Formula  Symmetry  Case  Functional  Remark  Result  experimental value
F<sub>3</sub>GeK  P2<sub>1</sub>/m  (100) face, 13.5 Å thick film  r²SCAN  -  electron affinity (EA) 1.41 eV  -
C<sub>3</sub>Nb<sub>2</sub>Ta  C2/m  -  r2SCAN+SOC  -  DOS near E<sub>F</sub> (about ±0.4 eV) 0.329 states/eV per atom  -
AsCuGeSe  R3m  (11-20) face, 7.9 Å thick film  vdW-DF2  -  electron affinity (EA) 4.83 eV  -
InSnZr<sub>2</sub>  P4/mmm  neutral vacant tin site (Va<sub>Sn</sub>), supercell of 32 atoms  PBEsol  -  DOS near E<sub>F</sub> (about ±0.4 eV) 0.641 states/eV per atom  -
CCr<sub>2</sub>Sc<sub>2</sub>Si<sub>2</sub>  C2/m  (100) face, 4.2 Å thick film  HSE12s  doubtful: it includes the strain energy of another functional's geometry  surface energy per unit area 1.17 J/m2  -
Al<sub>5</sub>CoIr<sub>4</sub>  P4/mmm  (110) face, 4.2 Å thick film  PBEsol+SOC  -  surface energy per unit area 2.41 J/m2  -
Rh3Ni  Pm-3m  -  r²SCAN  -  magnetic moment per atom 0.63 μB/atom  -
ordered Hf<sub>0.5</sub>Ti<sub>0.5</sub>As<sub>0.5</sub>P<sub>0.5</sub>  P-6m2  sodium on the hafnium site (Na<sub>Hf</sub>), 1-in-8 replacement  r²SCAN  -  a-axis lattice constant 3.650 Å; c lattice constant 12.24 Å; average bond length at the dopant site (6 nearest neighbors) 2.693 Å; relative variation of the volume per atom 1.109 %  -
Sb<sub>6</sub>SeTe<sub>8</sub>  C2/m  nanosheet, 2L  r2SCAN+D3(BJ)  -  computed minimum direct band gap 0.617 eV  -
CuSn<sub>2</sub>  Pnma  (100) face, 8.0 Å thick film  HSE06  doubtful: it includes the strain energy of another functional's geometry  surface energy per unit area 0.61 J/m2  -
ordered Ga<sub>0.5</sub>Al<sub>0.5</sub>Sb  P-4m2  -  HSE06  -  computed maximum gap around the Fermi energy 1.278 eV; computed energy separation between the highest filled and lowest empty states 1.278 eV  -
barium magnesium fluoride  Cmcm  -  r2SCAN-L  -  computed minimum direct band gap 7.447 eV  BaMgF4 (Cmc21): optical gap = 9.5 eV (absorption onset from transmission and excitation spectra)